Computed values

vacancy-ordered double perovskite rubidium hexachlorostannate [Fm-3m] by HSEsol → cell volume per atom 28.7 Å3/atom [measured: volume 28.94 Å³/atom (diffraction)]
triclinic Li3AlS3 [P1] by r²SCAN+rVV10 → cell volume per atom 18.1 Å3/atom
CuVBr4 [Cmcm] by r²SCAN+U+rVV10 → cell volume per atom 24.5 Å3/atom
orthorhombic Li5TiN3 [Imm2] by r2SCAN meta-GGA → cell volume per atom 9.4 Å3/atom